r2SCAN+rVV10 predicts that La4 Pt3 Te1 (10-11) [P6_3/mmc, No. 194] has a specific surface energy of 1.11 J/m².
HSE06 predicts that PdSeS [P212121] has a theoretical band gap of 0.83 eV. Measurements on PdSeS (alloy, Pbca) find a band gap of 0.65 eV.
r2SCAN predicts that Ho1 Ni5 Si2 [Immm, No. 71] has an enthalpy of formation of -0.60 eV per atom.
r2SCAN gives Co3 Fe2 Si1 (01-12) [P-3m1, No. 164] a work function φ of 4.86 eV.